monoclinic K$_3$AlH$_6$ (P2$_1$/c) by HSE06 hybrid DFT -> atomic volume 15.4 Å³ per atom
monoclinic TlGdCuI$_5$ (C2/c) by r2SCAN meta-GGA -> atomic volume 41.2 Å³ per atom
tetragonal Na$_3$W$_4$O$_{13}$ (I4/mmm) by r2SCAN meta-GGA -> atomic volume 12.1 Å³ per atom
orthorhombic BiCl$_3$ (Pnma) by DFT (PBE) -> atomic volume 32.4 Å³ per atom; vs experiment: BiCl3 (Pna21): volume = 27.58 Å³/atom (diffraction)
orthorhombic CaSiN$_2$ (Pna2$_1$) by r2SCAN meta-GGA -> atomic volume 12.4 Å³ per atom; vs experiment: CaSiN2 (Pbca): volume = 12.11 Å³/atom (150 K, diffraction)
CrB-type MnB by DFT (PBE) -> atomic volume 8.3 Å³ per atom; vs experiment: MnB (Pnma): volume = 8.59 Å³/atom (300 K, diffraction)
La2FeMoO6 (P2_1/c, #14) by r2SCAN meta-GGA -> atomic volume 12.7 Å³ per atom
tetragonal NbO(PO$_4$) (P4/n) by r2SCAN meta-GGA -> atomic volume 12.1 Å³ per atom; vs experiment: volume = 11.97 Å³/atom (diffraction)
tetragonal BiCu$_2$O$_4$ (I4$_1$/a) by r2SCAN meta-GGA -> atomic volume 11.6 Å³ per atom
orthorhombic K$_2$BeZnAs$_2$ (Pmmn) by r2SCAN+rVV10 -> atomic volume 24.0 Å³ per atom
monoclinic Cs$_2$MoO$_4$ (C2/m) by DFT (PBE) -> atomic volume 24.4 Å³ per atom; vs experiment: Cs2MoO4 (Pnma): volume = 23.15 Å³/atom (diffraction)
Tl2NiMnO6 (P21/c) by r2SCAN+U -> atomic volume 11.0 Å³ per atom
HfMoGe (Pnma), no spin by r2SCAN meta-GGA -> atomic volume 17.1 Å³ per atom
monoclinic Lu$_3$Ta$_2$O$_9$(OH) (Cc) by r2SCANh -> atomic volume 12.1 Å³ per atom
rhombohedral Li$_2$GaAlO$_4$ (R3m) by r2SCAN meta-GGA -> atomic volume 8.5 Å³ per atom
tetragonal Li$_2$LuScO$_4$ (I$\bar{4}$m2) by r2SCAN meta-GGA -> atomic volume 11.0 Å³ per atom
orthorhombic Sc$_3$SbTe$_3$ (Amm2) by r2SCAN meta-GGA -> atomic volume 28.8 Å³ per atom
Ni3PtH (Pm-3m) by r2SCAN meta-GGA -> atomic volume 9.8 Å³ per atom
CsLa2Br4Cl (P4/mbm) by HSE06+D3 -> atomic volume 31.8 Å³ per atom
GdCu2Si2 (I4/mmm) by DFT (PBE) -> atomic volume 16.1 Å³ per atom; vs experiment: volume = 15.37 Å³/atom (diffraction)
Mo2P3 (P63/mmc) by r2SCAN meta-GGA -> atomic volume 15.6 Å³ per atom
hexagonal CeIr$_3$B$_2$ (P6/mmm) by r2SCAN meta-GGA -> atomic volume 13.6 Å³ per atom; vs experiment: volume = 13.48 Å³/atom (diffraction)
tetragonal CeNiBC (P4/nmm) by r2SCAN meta-GGA -> atomic volume 12.5 Å³ per atom
cubic NaMgNiH$_6$ (F$\bar{4}$3m) by r2SCAN meta-GGA -> atomic volume 7.8 Å³ per atom